Computed values

formula & symmetry & case & expt. & method & remark & result \\
\hline
cubic barium yttrium tantalate & - & - & a = 8.435 Å (diffraction) & PBEsol & - & mass density 7.141 g cm⁻³; average distance from each atom to its closest neighbor 2.211 angstrom; unit-cell parameter a 8.415 angstrom; mean distance d$_{avg}$ of the 6 nearest atoms from the Ta site 1.991 angstrom \\
hcp Re & P63/mmc & - & C44 = 160.54 GPa (hcp, single crystal, 298 K, adiabatic), Poisson's ratio = 0.26 (hexagonal, polycrystal, derived from measured elastic moduli), longitudinal speed of sound = 5360 m/s (hcp, 293 K), transverse speed of sound = 2930 m/s (hcp), Debye temperature = 416 K (compiled low-temperature limit) & EAM (force field) & - & elastic tensor component C$_{44}$ 158.8 GPa; Poisson's ratio (Voigt–Reuss–Hill average) 0.307; longitudinal wave speed c$_L$ in a polycrystal 5.375 km s⁻¹; shear sound speed (polycrystalline) 2.834 km s⁻¹; Debye characteristic temperature from elastic data 385.1 K \\
intermetallic ZnIn & Pmma, orthorhombic & at the lattice parameters of MgZn & - & CHGNet 0.3.0 (machine-learned potential) & without LO-TO splitting & top zone-centre optical mode 148 cm⁻¹ \\
H$_2$Zn$_2$SiO$_5$ & Imm2, orthorhombic & - & formation enthalpy = -3865 kJ/mol for Zn4Si2H4O10 (298.15 K, melt solution calorimetry) & r2SCAN & - & formation enthalpy -1.91 eV/atom \\